Calculated properties

Q: What does DFT-PBEsol give for ZnCdSSe in #25?
A: The hole mass (harmonic mean over directions) is 0.235 m_e.

Task: estimate the GFN1-xTB (tight binding) result for In5ScN6 in P31m.
Answer: elastic constant C44 18.46 GPa, Poisson's ratio (Hill average) 0.347, longitudinal speed of sound in a polycrystal 4.178 km/s, transverse speed of sound in a polycrystal 2.021 km/s and elastic Debye temperature 276.6 K

Task: estimate the DFT-PBEsol result for Cr2CuSe4 in #227 (uniaxial strain ∥ [001]: -0.8%).
Answer: volume 19 Å³ per atom
Experiment gives unstrained Cr2CuSe4 (Fd-3m) a volume of 19.72 Å³/atom (293 K, diffraction).

Q: What does HSE06@PBE give for gamma-P3N5?
A: The theoretical band gap is 4.1 eV.
Experiment gives P3N5 (amorphous) an optical gap of 5.1 eV (film, approximate value).

Task: estimate the PBE+D3(BJ) result for ZrPtS4 in P2/m (+2% uniaxial strain along [010]).
Answer: longest distance from S to its first shell of neighbours 2.565 Å and mean transverse strain -0.640 %

Task: estimate the DFT-PBEsol result for SnCuIn2 in #12 (at p = 1 GPa).
Answer: longest distance from Cu to its first shell of neighbours 2.695 Å and change in volume -1.596 %

Task: estimate the DFT (LDA) result for CoFeC2O6 in #148.
Answer: lattice constant a 4.599 Å, lattice constant c 14.35 Å, density 4.451 g/cm³ and mean distance to the nearest neighbour 1.442 Å

Task: estimate the PET-OMat-S (machine-learned potential) result for Al5Cu2Ni3 in #123 (uniaxial strain ∥ [110]: +1.5%).
Answer: energy relative to the unstrained cell 1.389 meV/atom and uniaxial stress, positive in tension 2.378 GPa

Q: What does DFT-PBE give for Ti5PbBa4O15 in #123?
A: The lattice constant a is 4.010 Å, the lattice constant c is 20.04 Å, the density is 6.369 g/cm³, the mean distance to the nearest neighbour is 2.166 Å, the shortest distance from Ba to its first shell of neighbours is 2.836 Å and the longest distance from Ba to its first shell of neighbours is 2.843 Å.

Q: What does DFT-PBEsol give for Al2LuLaO6 in #155?
A: The volume is 10 Å³ per atom.

Q: What does DFT-PBEsol give for Ni4Co2FeMn in #25 (+2.25% (001) biaxial strain)?
A: The volume is 11 Å³ per atom.

Q: What does MACE-MPA-0 (machine-learned potential) give for Al7Pd3 in #229?
A: The formation energy is -0.5 eV per atom.